| compound | space group | system | experiment | theory | remark | volume [Å³ per atom] |
|---|---|---|---|---|---|---|
| MgSnZn2O4 | Cm | +4.5% uniaxial strain along [001] | - | LDA | - | 12 |
| BaPdF4 | I4/mcm | - | - | revPBE | - | 19 |
| tetragonal Ga$_{2}$Sc$_{3}$N$_{5}$ | I4/mmm | - | - | PBE | - | 11 |
| rhombohedral ScLaB$_{2}$O$_{6}$ | R$\bar{3}$ | - | - | r2SCAN | - | 12 |
| tetragonal NbTaTiN$_{3}$ | I4mm | - | - | PBEsol | - | 10 |
| trigonal Al$_{3}$AgNi | P3m1 | +1.2% biaxial strain parallel to (0001) | - | PET-OMAD-S (machine-learned potential) | - | 16 |
| Na3Ag2Cl5 | C2/m | +0.75% uniaxial strain along [001] | - | AM05 | - | 22 |
| bulk Janus 3R-MoSSe | - | - | - | GFN1-xTB (tight binding) | doubtful: it relaxed to a cell whose proportions differ from the given one's by over 8% | 19 |
| monoclinic TiHfSi$_{2}$ | P2$_{1}$/m | -1% uniaxial deformation along [010] | - | PBE | - | 16 |
| orthorhombic ZrSiO$_{4}$ | Pmn2$_{1}$ | - | ZrSiO4 (I41/amd): volume = 10.94 Å³/atom (diffraction) | r2SCAN | - | 10 |
| hexagonal PVC$_{2}$ | P6$_{3}$mc | - | - | PBE+D3(BJ) | - | 10 |
| orthorhombic Al$_{2}$NiPt | Pmn2$_{1}$ | -2% biaxial strain parallel to (100) | - | PBE | - | 14 |